EuIr2Si2 (I4/mmm): calculated and measured properties

### Band gap
| source | value | notes |
|---|---|---|
| experiment | 0 eV | a metal, no gap |
| MGGAC | 0.00 eV | calculated |
| r2SCAN | 0.00 eV | calculated |
| PBEsol+SOC | 0.00 eV | calculated |
| PBEsol | 0.00 eV | calculated |
| PBE | 0.00 eV | calculated |
| HSE06 | 0.00 eV | calculated |
| PBEsol+U | 0.00 eV | calculated |

### Lattice constant c
| source | value | notes |
|---|---|---|
| experiment | 10.111 Å | 300 K, synchrotron powder diffraction |
| experiment | 10.108 Å | diffraction |
| experiment | 10.022 Å | 10 K, synchrotron powder diffraction |
| r2SCAN+D4 | 10.1 Å | calculated |
| HSE06 | 10.28 Å | calculated |
| optB86b-vdW | 10.12 Å | calculated |
| rVV10 | 10.21 Å | calculated |
| PBEsol | 10.07 Å | calculated |
| optB88-vdW | 10.17 Å | calculated |
| PBE0 | 10.28 Å | calculated |
| rev-vdW-DF2 | 10.12 Å | calculated |
| LDA | 9.991 Å | calculated |
| r2SCANh | 10.2 Å | calculated |
| RPBE | 10.27 Å | calculated |
| r2SCAN | 10.16 Å | calculated |
| revPBE | 10.25 Å | calculated |
| PBE | 10.19 Å | calculated |

### Lattice constant a
| source | value | notes |
|---|---|---|
| experiment | 4.066 Å | 10 K, synchrotron powder diffraction |
| experiment | 4.074 Å | diffraction |
| experiment | 4.084 Å | 300 K, synchrotron powder diffraction |
| rev-vdW-DF2 | 4.102 Å | calculated |
| PBE | 4.115 Å | calculated |
| HSE06 | 4.094 Å | calculated |
| AM05 | 4.06 Å | calculated |
| LDA | 4.042 Å | calculated |
| r2SCAN0 | 4.088 Å | calculated |
| r2SCAN+D4 | 4.091 Å | calculated |
| revPBE | 4.133 Å | calculated |
| r2SCANh | 4.099 Å | calculated |
| LAK | 4.127 Å | calculated |
| r2SCAN | 4.1 Å | calculated |
| RPBE | 4.14 Å | calculated |
| PBE0 | 4.096 Å | calculated |
| vdW-DF-cx | 4.083 Å | calculated |